Computed values

α-bismuth monobromide (space group C2/m) by HSE06 hybrid DFT → calculated direct gap Eg^dir 1.01 eV; vs measured: band gap = 0.26 eV (4.2 K, scanning tunnelling spectroscopy away from step edges)
orthorhombic Ba(OH)Cl·2H₂O (space group Amm2) by r2SCAN+rVV10 → enthalpy of formation -1.59 eV per atom; vs measured: BaCl2Ba(OH)2(H2O)4 (phase not stated): formation enthalpy = -3037.6 kJ/mol (298 K)
hexagonal Hf₂OS (space group P6₃/mmc) by DFT (PBE) → G 83.5 GPa, tensile modulus 215 GPa
tetragonal AgAuF₄ (silver tetrafluoroaurate) (space group P4/mcc) by r2SCAN meta-GGA → magnetic moment per atom 0.00 μB/atom
hexagonal CsGdPt₄Ga₂ (space group P6̄m2) by r2SCAN meta-GGA → magnetic moment per atom 0.00 μB/atom
monoclinic TbS₂ (terbium disulfide) (space group P2₁/c) by r2SCAN meta-GGA → enthalpy of formation -2.02 eV per atom
tetragonal U₂SnN₂ (space group I4/mmm) by r2SCAN meta-GGA → enthalpy of formation -1.31 eV per atom
hexagonal Li₃Ba₃Sn₂Bi (space group P6̄m2), treated as non-magnetic by r2SCAN meta-GGA → enthalpy of formation -0.74 eV per atom
orthorhombic ThPdSn (space group Pnma) by r2SCAN meta-GGA → bulk modulus 105 GPa
trigonal Ca₃Pt₂Zn₂P₄ (space group P3̄m1) by r2SCAN meta-GGA → mean atomic volume 19.6 Å³ per atom
KCaZr2F11 (space group Immm) by r2SCAN meta-GGA → density 3.41 g cm⁻³, cohesive energy of the solid 5.57 eV per atom
tetragonal CsAuF₂ (space group I4/mcm) by r2SCAN meta-GGA → enthalpy of formation -1.85 eV per atom
SrSnSe2 (space group P21/c) by r2SCAN+rVV10 → enthalpy of formation -1.42 eV per atom
Ca2FeMoO6 (space group P21/c) by r2SCAN+U → mean atomic volume 11.7 Å³ per atom; vs measured: volume = 11.52 Å³/atom (diffraction)
Ba2LaCuInO7 (space group I4mm) by r2SCAN meta-GGA → magnetic moment per atom 0.00 μB/atom
alpha-cobalt(II) iodide (space group P3̄m1) by r2SCAN+rVV10 → density 5.66 g cm⁻³, cohesive energy of the solid 2.88 eV per atom; vs measured: density = 5.6 g/cm³ (hexagonal, 298 K), cohesive energy = 2.52 eV per atom (heats of formation)
tetragonal Ta₅As₄ (space group I4/m) by r2SCAN meta-GGA → mean atomic volume 18.5 Å³ per atom; vs measured: volume = 18.29 Å³/atom (diffraction)
silver orthoborate-II (space group R3̄c) by r2SCAN meta-GGA → enthalpy of formation -1.02 eV per atom
Rb3Bi2Br9 (space group P321) by r2SCAN+rVV10 → density 4.46 g cm⁻³, ΔE vs. competing phases 23 meV/atom, cohesive energy of the solid 2.84 eV per atom; vs measured: Rb3Bi2Br9 (phase not stated): density = 4.51 g/cm³ (single crystal)
rhombohedral La₂Ni₆Zn₁₁ (space group R3̄m) by r2SCAN meta-GGA → largest atomic magnetic moment 0.11 μ_B, spontaneous magnetization 0.04 T, unsigned degree of spin polarisation at EF 9 %, energy of the lowest non-ferromagnetic order relative to the ferromagnetic state 1 meV per magnetic atom
cubic SbAsO₃ (space group P2₁3) by DFT (PBE) → mean atomic volume 25.4 Å³ per atom; vs measured: SbAsO3 (P21/c): volume = 16.22 Å³/atom (diffraction)
FePd5H (space group Cm) by r2SCAN meta-GGA → mean atomic volume 12.9 Å³ per atom
LaNi2Sn2 (space group I4/mmm), no spin by r2SCAN meta-GGA → mean atomic volume 20.3 Å³ per atom
cubic Ca₂C (space group Fm3̄m) by r2SCAN meta-GGA → electronic part of the relative permittivity at the r²SCAN level 10.27
rhombohedral Ca₂LaH₇ (space group R3m) by r2SCANh → magnetic moment per atom 0.00 μB/atom
Mn2NiBe (space group P4mm) by r2SCAN+rVV10 → density 6.67 g cm⁻³, ΔE vs. competing phases 61 meV/atom, cohesive energy of the solid 4.11 eV per atom, total density of states (TDOS) at EF 0.52 per eV per atom
tetragonal RhIrBe₂ (space group I4/mmm) by r2SCAN meta-GGA → G 125 GPa, tensile modulus 320 GPa
SrCr2O4 (space group Cmcm) by r2SCAN+U → density 5.51 g cm⁻³
hexagonal MnS (manganese sulfide) (space group P6₃/mmc) by r2SCAN meta-GGA → mean atomic volume 17.0 Å³ per atom; vs measured: MnS (F-43m): volume = 21.95 Å³/atom (diffraction)
tetragonal ZnB₂O₄ (zinc metaborate) (space group I4̄) by DFT (PBE) → enthalpy of formation -2.10 eV per atom
Sr(OH)2·H2O (space group Cm) by r2SCAN+rVV10 → mean atomic volume 8.7 Å³ per atom
rhombohedral ordered GdGa₀.₅Al₁.₅ (space group R3̄m) by r2SCAN meta-GGA → magnetic moment per atom 2.52 μB/atom